formula; symmetry; system; measured; functional; remark; volume [Å³ per atom]
tetragonal Ag1 Pt2 Zr1; P4/mmm; -; -; r2SCAN+SOC; -; 17.2
Mg2BiN; R-3m; -; -; optB86b-vdW; -; 17.6
AgCu2I4; P-42m; -2.4% biaxial strain in the (001) plane; -; HSE06; -; 32.9
orthorhombic Se4 Si3; Pbam; under uniaxial strain of +1.6% in the [010] direction; -; LDA; doubtful: it relaxed to a cell whose proportions differ from the given one's by over 8%; 20.2
tetragonal Be1 Ca1 Se2; I4̄2d; -; -; r2SCAN; -; 22.2
LiBeAs; P63/mmc; -; LiBeAs (P4/nmm): volume 14.57 Å³/atom (diffraction); PET-OMat-S (machine-learned potential); -; 15.7
hexagonal In1 Rh1; P6₃/mmc; -; In1 Rh1 (Pm-3m): volume 16.32 Å³/atom (diffraction); r2SCAN; -; 19.0
C54 TiGe2; Fddd; -1% biaxial strain in the (001) plane; unstrained TiGe2 (Fddd): volume 15.97 Å³/atom (diffraction); r2SCAN+SOC; -; 15.6
trigonal K4 O6 S1 Se1; P3m1; -1% (0001) biaxial strain; -; MS0; -; 18.5
tetragonal Dy1 Sc4; I4/mmm; -; -; PBEsol; -; 24.5
tetragonal Al4 Ga1 Sb5; I4̄; -; -; MACE-MPA-0 (machine-learned potential); -; 29.9
rhombohedral Hg1 Pb1 Se2; R3m; -; -; r2SCAN+rVV10; -; 32.4